Calculated properties

## HfZr3O8 [P-42m, No. 111]
MACE-MPA-0 (machine-learned potential) results
remark: without LO-TO splitting
maximum zone-center phonon frequency (no LO-TO splitting): 684 cm^-1

## TlTaO4 [Cmc21, No. 36]
MACE-MPA-0 (machine-learned potential) results
remark: without LO-TO splitting
maximum zone-center phonon frequency (no LO-TO splitting): 865 cm^-1

## InGaS2, sheet, same cell size and shape as InGaSe2
PBE+D3(BJ) results
remark: without LO-TO splitting
maximum zone-center phonon frequency (no LO-TO splitting): 297 cm^-1

## Zn2HgTe3 [Imm2, No. 44]
PET-OMat-S (machine-learned potential) results
remark: without LO-TO splitting
maximum zone-center phonon frequency (no LO-TO splitting): 169 cm^-1

## Cd2STe [P-4m2], +1.5% biaxial strain in the (110) plane
WC results
remark: without LO-TO splitting
maximum zone-center phonon frequency (no LO-TO splitting): 231 cm^-1

## LaSc2LuO6 [R3, No. 146]
MACE-MPA-0+D3(BJ) (machine-learned potential) results
remark: without LO-TO splitting
maximum zone-center phonon frequency (no LO-TO splitting): 639 cm^-1

## MoSi2-type OsAl2, -0.8% equibiaxial strain in (001)
r2SCAN meta-GGA results
remark: without LO-TO splitting
maximum zone-center phonon frequency (no LO-TO splitting): 474 cm^-1

## FePtNi6 [P4/mmm]
GGA-PBEsol results
remark: without LO-TO splitting
maximum zone-center phonon frequency (no LO-TO splitting): 292 cm^-1

## rhombohedral WS2, -2.25% equibiaxial strain in (0001)
PBE+D3(BJ) results
remark: without LO-TO splitting
maximum zone-center phonon frequency (no LO-TO splitting): 441 cm^-1
measured: unstrained WS2 (P63/mmc): highest zone-centre phonon = 438.3 cm⁻¹ (powder, 300 K, infrared reflectance)

## LaOBiSe2 [P4/nmm, No. 129]
PBE+D3(BJ) results
remark: without LO-TO splitting
maximum zone-center phonon frequency (no LO-TO splitting): 452 cm^-1

## Li3Cd [Fm-3m, No. 225], same cell size and shape as Li3Pt
PET-MAD-S 1.6 (machine-learned potential) results
remark: without LO-TO splitting
maximum zone-center phonon frequency (no LO-TO splitting): 449 cm^-1

## SiWO4 [Cmmm]
PET-MAD-S 1.6 (machine-learned potential) results
remark: without LO-TO splitting
maximum zone-center phonon frequency (no LO-TO splitting): 904 cm^-1

## Zn6SeSTe4 [P3, No. 143]
Stillinger-Weber (force field) results
remark: without LO-TO splitting
maximum zone-center phonon frequency (no LO-TO splitting): 410 cm^-1

## YCuOS [P-6m2]
GGA-PBEsol results
remark: without LO-TO splitting
maximum zone-center phonon frequency (no LO-TO splitting): 478 cm^-1

## PtCoGeSi [P21/m, No. 11]
MACE-MPA-0 (machine-learned potential) results
remark: without LO-TO splitting
maximum zone-center phonon frequency (no LO-TO splitting): 345 cm^-1

## TaVTe2 [R-3m, No. 166]
SevenNet-l3i5 (machine-learned potential) results
remark: doubtful: it relaxed to a cell whose proportions differ from the given one's by over 8%; without LO-TO splitting
maximum zone-center phonon frequency (no LO-TO splitting): 161 cm^-1